With PBEsol, we obtain for the thallium copper titanium nitride TlCuTiN$_2$ in P$\bar{4}$m2 a computed band gap of 0.00 eV. With HSE06@PBE, we obtain for Zr3HfO8 in Amm2 a computed band gap of 6.16 eV. With PBE+D3, we obtain for rutile F$_2$Mg in P4$_2$/mnm (-3.6% (001) biaxial strain, out-of-plane dimension fixed) a lowest optical phonon at the zone centre (negative if imaginary) of -56.75 cm⁻¹. Calculations on WGeSi in I4mm with PBE yield a density of states within about 0.2 eV of the Fermi level of 0.175 states/eV per atom and a mean Fermi velocity of 4.761 10⁵ m/s. Calculations on a free-standing 2D crystal of AsGa$_2$SbSe$_3$Te$_3$ with PBE yield a computed band gap of 0.18 eV. Calculations on the scandium manganese antimonide ScMn$_2$Sb$_2$ in P$\bar{3}$m1 (ε$_{biax}$ = +2.4% in the (0001) plane) with PBE yield a net magnetic moment of 0.00 μB/atom. Calculations on the tantalum oxide Ta$_2$O$_5$ in Pmmn (ε$_{biax}$ = -1.5% in the (100) plane) with PET-OMAD-S (machine-learned potential) yield a volume of 13.5 Å³/atom. Experimentally, unstrained Ta2O5 (Pmmm) has a volume of 12.73 Å³/atom (diffraction). With PBE, we obtain for NiCu intermetallic in P$\bar{6}$m2 a resistivity times mean free path, ρλ (along c) of 11.01 10⁻¹⁶ Ω m². Calculations on the zirconium manganese phosphide Zr$_2$Mn$_3$P$_3$ in Ama2 with PBE yield a lattice constant a of 7.161 Å, a lattice constant b of 6.504 Å and a lattice constant c of 11.28 Å. With PW91, we obtain for CaZrPt$_2$Pb intermetallic in Cmmm (at 2 gigapascals) (remark: doubtful: the k-mesh, or the interpolation on it, may be too coarse) a density of states within about 0.2 eV of the Fermi level of 0.494 states/eV per atom. Calculations on Ta$_2$MoLi intermetallic in Fm$\bar{3}$m with LDA yield a density of states at the Fermi level of 0.844 states/eV per atom and a mean Fermi velocity of 4.073 10⁵ m/s. Calculations on Al$_2$AsP in R3m (ε$_{biax}$ = +1% in the (0001) plane) with PET-OMat-S (machine-learned potential) yield a volume of 22.5 Å³/atom. With PBEsol, we obtain for Al$_2$C$_3$N$_3$Ti$_8$ in P$\bar{3}$m1 a formation energy of -1.37 eV/atom. With r²SCAN, we obtain for Al$_2$MgO$_6$Si in P$\bar{3}$m1 (ε$_{biax}$ = -1.5% in the (0001) plane) a computed smallest direct gap of 2.544 eV. Calculations on wurtzite OZn in P6$_3$mc (+0.5% [0001] uniaxial strain) with Tersoff (force field) yield an energy relative to the unstrained cell of 0.136 meV/atom and a uniaxial stress, positive in tension of 0.742 GPa. Calculations on AsBe$_2$BiK$_2$ in P$\bar{6}$m2 with PBE yield a mean electron effective mass of 0.45 m_e. With PBEsol, we obtain for AsGaInN in R3m (sheared by +2.25% between the [0001] and [1$\bar{1}$00] axes) a mean distance to the nearest neighbour of 2.237 Å, a shortest distance from Ga to its first shell of neighbours of 2.131 Å and a longest distance from Ga to its first shell of neighbours of 2.134 Å. With PBE+D3(BJ), we obtain for N$_2$Se$_2$VW in P4/mmm (ε$_{biax}$ = -3% in the (001) plane) (remark: doubtful: the average over energy may be far from the value at the Fermi level itself, and can even change the other way) a density of states within about 0.2 eV of the Fermi level of 0.652 states/eV per atom and a spin polarisation near the Fermi level of 6.40 %. With LDA, we obtain for Al$_2$PSb in Cm a volume of 19.0 Å³/atom. Calculations on HfSiO4 in F-43m (-3.6% uniaxial strain along [111]) with PBE+D3(BJ) yield an energy relative to the unstrained cell of 7.016 meV/atom and a uniaxial stress, positive in tension of -2.570 GPa. Calculations on ScZr$_2$V intermetallic in Pmm2 with PET-OMat-S (machine-learned potential) yield a volume of 21.2 Å³/atom. Calculations on ideal beta-cristobalite GeO2 in Fd-3m with PBEsol yield a density of 2.778 g/cm³, a mean distance to the nearest neighbour of 1.719 Å, a lattice constant a of 7.939 Å and a mean distance from the Ge site to its 4 nearest neighbours of 1.719 Å. As measured, GeO2 (phase not stated) has a density of 4.228 g/cm³ (298 K). Calculations on RuCo$_5$Ni intermetallic in Cm (-2.4% [010] uniaxial strain) with PET-OMat-S (machine-learned potential) yield an energy relative to the unstrained cell of 5.575 meV/atom and a uniaxial stress, positive in tension of -6.899 GPa. Calculations on GeMg$_2$P$_4$Si in I$\bar{4}$ (at 10 gigapascals) with PBEsol (remark: doubtful: the gap is so narrow that the bands may be inverted) yield a mean electron effective mass of 0.35 m_e.